Simulation summary

At the HSE06@PBE level, aluminum arsenide (-4.5% biaxial strain in the (110) plane, other dimensions held) shows a calculated bandgap of 1.5 eV. Experiment gives unstrained AlAs (F-43m) a band gap of 2.16 eV (298 K). According to DFT-LDA, In5AlAs6 (P3m1) (-0.75% biaxial strain in the (0001) plane) has a strain component in the direction normal to (0001) of 0.463 %. According to SevenNet-l3i5 (machine-learned potential), CuZnAlAs2 (copper zinc aluminum arsenide) (Pmmm) has a lowest q = 0 optical phonon frequency ν_opt (minus sign if imaginary) of 40.16 cm-1. According to GGA-PBEsol, half-Heusler PdSnZr has a mean atomic volume of 21 Å3/atom. Experimentally, PdSnZr (F-43m) has a volume of 21.05 Å³/atom (diffraction). At the r2SCAN meta-GGA level, WS2 (P63/mmc) (+3% uniaxial strain along [11-20], other dimensions held) shows a relative permittivity εr (electronic contribution, averaged over directions) of 11.32 and a mean long-wavelength refractive index of 3.365. In experiments on unstrained WS2 (3R, R3m), the electronic permittivity is 6.8 (along c, 77 K, derived from reflectance at 0.83 um, liquid-nitrogen temperature). In experiments on unstrained WS2 (P63/mmc), the refractive index is 3.75 (at 1550 nm, in the basal plane, spectroscopic ellipsometry). At the PW91 level, Nb (Im-3m) shows a K0 of 175 GPa. Measurements on Nb (Im-3m) find a bulk modulus of 170 GPa (polycrystal, 293 K). At the GGA-PBE level, Al3As2Sb (P3m1) (-1.5% biaxial strain in the (0001) plane) shows a calculated bandgap of 0.6 eV. According to SevenNet-0+D3(BJ) (machine-learned potential), Cu2GaAlO4 (copper gallium aluminum oxide) (P-3m1) has a mean atomic volume of 11 Å3/atom. According to GGA-PBE, intermetallic W6FeNi (Pm-3) has a mean atomic volume of 15 Å3/atom. According to revPBE, intermetallic MoRe3 (P-6m2) (remark: doubtful: it includes the strain energy of another functional's geometry) has a ΔE (vs. Pmm2 phase) of -6.35 meV per atom. At the PET-OMat-S (machine-learned potential) level, CdLi2Se4Si (I-4) (-1.2% biaxial strain in the (001) plane) shows a strain-induced change in total energy of 0.855 meV per atom and a mean in-plane normal stress in the tension-positive convention of -0.456 GPa. At the GGA-PBE level, Li2VO3 (lithium vanadium oxide) (Cc) (spins alternating (001) planes) shows a mean atomic volume of 9 Å3/atom. According to GGA-PBE, GeSi2O6 (C2) (+1.2% uniaxial strain along [100]) has a mean atomic volume of 14 Å3/atom. At the HSE06 hybrid DFT level, As2Ga4PSb (Pmm2) shows a calculated minimum direct energy gap of 1.016 eV. According to PET-OMat-S (machine-learned potential), Ru11Pt (Pmm2) (+1.5% uniaxial strain along [100], other dimensions held) has a strain-induced change in total energy of 4.829 meV per atom and a uniaxial tensile stress (negative in compression) of 7.212 GPa. According to GGA-PBE, cadmium metastannate (Pnma) (remark: doubtful: it includes the strain energy of another functional's geometry) has a ΔE (vs. C2/m phase) of -47.24 meV per atom. According to PBE+D3(BJ), half-Heusler AuMgSn has a density of states within about 0.2 eV of the Fermi energy of 0.325 states/eV per atom and a Fermi velocity averaged over the Fermi surface of 10.58 10⁵ m/s. According to DFT-LDA, CdZnTe2 (R3m) (-2% biaxial strain in the (0001) plane) has a CBM effective mass of 0.07 m_e. At the GFN1-xTB (tight binding) level, CSi3 (R3m) shows a modulus of rigidity (Hill average) of 62.08 GPa, a Young's modulus E in the Hill approximation of 157.4 GPa, a stiffness matrix element C11 of 183.5 GPa, a stiffness matrix element C12 of 55.45 GPa, a stiffness matrix element C13 of 72.26 GPa and a stiffness matrix element C33 of 273.5 GPa. According to r2SCAN meta-GGA, ordered Sn0.5Si0.5O2 (P21/c) (+1.2% biaxial strain in the (001) plane) has a CBM effective mass of 0.31 m_e. According to GGA-PBE, BeLu2P2S (P-6m2) has an E_f of -1.0 eV/atom. According to GGA-PBE, HfTaSi (hafnium tantalum silicide) (Amm2) (+1.5% uniaxial strain along [010]) has a cell length a of 4.443 Å, a unit-cell parameter b of 3.578 Å, a c-axis length of 13.31 Å, a volumetric mass density of 12.17 g/cm³, a mean distance to the closest neighbouring atom of 2.780 Å and a shortest bond length from Ta to its first coordination sphere of 2.703 Å. According to GGA-PBE, an isolated sheet of copper(I) chloride has an electron affinity (EA) of 4.1 eV. According to GGA-PBEsol, HfCoNiSi2 (hafnium cobalt nickel silicide) (F222) (F222 order) (remark: doubtful: it includes the strain energy of another functional's geometry) has a ΔE relative to the I-4m2 configuration of -4.758 meV per atom.